DFT results

Crystal	Symmetry	Functional	Result	measured
rhombohedral WSe2 (tungsten diselenide)	R3m, #160	HSE06+D3	calculated E_g^dir 2.26 eV; bandgap calculated with spin–orbit coupling (SOC) 1.09 eV; theoretical density 9.97 g/cm^3; ΔE vs. competing phases -634 meV atom⁻¹	WSe2 (P63/mmc): smallest direct gap = 1.69 eV (0 K, reflectance of the A exciton); WSe2 (hexagonal, P63/mmc): density = 9 g/cm³; WSe2 (phase not stated): band gap = 1.2 eV (layer-type structure)
rhombohedral As1 Ge1 Lu1 Y1	R3m, #160	r2SCAN+rVV10	V/N 23.7 Å3/atom	-
monoclinic As1 Cu1 Se1 Te1	P21/m, #11	r2SCAN+rVV10	calculated bandgap energy 0.00 eV	-
tetragonal Au1 In5 Te8	P-42m, #111	r2SCAN+rVV10	total magnetic moment per atom 0.00 μB per atom	-